DFT results

compound; space group; case; theory; remark; result; lab value
In3Al4Sb7; R3m; -; HSE06; without LO-TO splitting; highest phonon wavenumber at q = 0 (without LO–TO splitting) 328 1/cm; -
MgInAlS4; I-4; -; r2SCAN; -; static ε_r 7.4; -
Sc6AlN7; Immm; -0.8% biaxial strain in the (001) plane; HSE06; -; "calculated lowest direct band-gap energy E_dir 1.418 eV; strain-induced change in total energy 2.295 meV per atom; average in-plane stress (tensile positive) -4.267 GPa"; -
Li2O; Pnma; -1.2% biaxial strain in the (001) plane; HSE06; -; calculated band-gap energy 7.67 eV; unstrained Li2O (Fm-3m): band gap 8.0 eV (single crystal)
ordered MgMnSe0.5Te1.5; P-4m2; -; LDA; not the ground state; net magnetic moment μ 1.25 Bohr magnetons per atom; -
Zr3Ti2NbN6; P3m1; -; r2SCAN; -; density of states within about 0.4 eV of the Fermi energy 0.382 states/eV per atom; -
CsCl-type RuSi; Pm-3m; +3.38% shear strain between [110] and [001]; HSE06; -; "density of states within about 0.2 eV of the Fermi energy 0.128 states/eV per atom; strain-induced change in total energy 3.855 meV per atom; shear stress σ_s 3.045 GPa"; -
Be4ZrTi; Immm; -0.5% biaxial strain in the (001) plane; SOGGA; -; mean atomic volume 12.1 A^3/atom; -
Cu2ZnI4; P-42m; -; r2SCAN; -; lowest optical phonon frequency at Γ (imaginary shown as negative) 49.99 1/cm; -
K2TlAsF6; R3; -; SevenNet-l3i5 (machine-learned potential); doubtful: the cell is unstable against strain in DFT; "stiffness matrix element C11 -39.72 GPa; stiffness matrix element C12 107.1 GPa; stiffness matrix element C13 14.44 GPa; stiffness matrix element C33 20.48 GPa; stiffness matrix element C44 6.06 GPa"; -
Ti3GaB; Pm-3m; -; PET-OMat-S (machine-learned potential); -; lowest optical phonon frequency at Γ (imaginary shown as negative) 148.6 1/cm; -
FePt4Ni4; I4/mmm; -; LDA (VWN); -; net magnetic moment μ 0.71 Bohr magnetons per atom; -
BAs; P63/mmc; -; HSE06; doubtful: it includes the strain energy of another functional's geometry; energy difference ΔE with respect to the zincblende phase 1177 meV per atom; -
cubic CdO2; Pa-3; -; TASK; -; calculated lowest direct band-gap energy E_dir 2.849 eV; -
AgCuIn2; Amm2; -; r2SCAN; doubtful; mean Fermi velocity ⟨v_F⟩ 11.99 10⁵ m/s; -
In3Ga3Sb2AsP3; Cm; -; PBEsol; -; bulk elastic modulus 60 GPa; -
HgCdC4N4S4; I-4; +3% uniaxial strain along [100], other dimensions held; SCAN0; -; calculated lowest direct band-gap energy E_dir 4.634 eV; unstrained HgCdC4N4S4 (I-4): band gap 3.27 eV
VTiSiC3; P3m1; at 3 GPa; BEEF-vdW; -; mean atomic volume 11.6 A^3/atom; -
ordered Cs0.5Na0.5MgSb0.25As0.75; I4mm; -3.6% biaxial strain in the (001) plane; B1WC; -; calculated band-gap energy 1.52 eV; -
NaBaLaI6; P3; -; WC; -; heat of formation -1.77 eV/atom; -
KC2S2; I4/mmm; -; optB88-vdW; without LO-TO splitting; highest phonon wavenumber at q = 0 (without LO–TO splitting) 1422 1/cm; -
ordered Mg0.2Hg0.2Zn0.6Se; R3m; -; PBEsol; -; mean atomic volume 24.3 A^3/atom; -
Lu2S2Te; Immm; -; HSE06; -; calculated lowest direct band-gap energy E_dir 2.875 eV; -
Ca3S2Se; P-3m1; -; PET-OMat-S (machine-learned potential); -; heat of formation -2.11 eV/atom; -